- CaZn$_{7}$Ge$_{8}$Te$_{8}$O$_{48}$ (P312): r2SCANh average volume per atom 11 Å³/atom
- Co$_{4}$Ir$_{3}$ (Immm): r2SCAN average volume per atom 13 Å³/atom
- V2MoRu (Fm-3m): r2SCAN+rVV10 average volume per atom 14 Å³/atom
- marcasite-type RuAs$_{2}$: r2SCAN average volume per atom 17 Å³/atom [expt.: volume = 16.61 Å³/atom (diffraction)]
- Pd$_{6}$Ag$_{2}$S (Fm$\bar{3}$m): r2SCAN average volume per atom 16 Å³/atom
- SrMg$_{2}$(PO$_{4}$)$_{2}$ (P$\bar{3}$): PBE0 average volume per atom 14 Å³/atom
- Mg$_{8}$Cd$_{23}$SnSe$_{32}$ (P$\bar{4}$2m): HSEsol average volume per atom 28 Å³/atom
- B$_{4}$C (Cm): r2SCAN+rVV10 average volume per atom 7 Å³/atom
- Sr$_{3}$Ga$_{2}$O$_{6}$ (I4/mmm): HSE06+D3 average volume per atom 13 Å³/atom
- MgBeSi2P4 (I-4): r2SCAN+rVV10 average volume per atom 19 Å³/atom
- Tm$_{2}$Ni$_{2}$In (Cmmm): r2SCAN average volume per atom 19 Å³/atom
- InAl2N3 (Cmc21): r2SCAN average volume per atom 12 Å³/atom